First-principles data

Q: What does DFT-PBE give for the (001) surface of LaNbO4 in I41/a (11.7 Å film)?
A: The electron affinity χ is 2.99 eV.

Q: What does DFT-PBEsol give for Hf2Ti2C3N in R-3m, rhombohedral?
A: The DOS within ~0.4 eV of EF is 0.159 states/eV per atom.

Task: estimate the r²SCAN+rVV10 result for a sheet of PbBr2 in Cmce (2 layers).
Answer: ionisation energy 7.22 eV

Task: estimate the DFT (r2SCAN) result for Bi3SbTe6 in Cm, monoclinic.
Answer: calculated Eg (direct) 0.368 eV

Task: estimate the revPBE+D3 result for spinel ZnGa2O4 in Fd-3m.
Answer: calculated widest band gap in the vicinity of the Fermi level 2.807 eV and calculated HOMO-LUMO gap 2.807 eV

Q: What does DFT-PBE give for the (001) surface of rock-salt TaC in Fm-3m (9.0 Å film)?
A: The E_vac − EF is 3.51 eV.
Experimentally, it has a work function of 4.3 eV ((001) face, experiment quoted from Aizawa).

Q: What does DFT-PBEsol give for an AuInTe2(11-20) slab in R3m, rhombohedral (film thickness 4.5 Å)?
A: The electron affinity χ is 3.99 eV.

Task: estimate the PET-MAD-S 1.6+D3(BJ) (machine-learned potential) result for a neutral Te monovacancy (site 3 of 3) in Bi2Sb2Se3Te3 in Cm, monoclinic (30-atom supercell, referenced to the pure elements).
Answer: defect formation energy 1.94 eV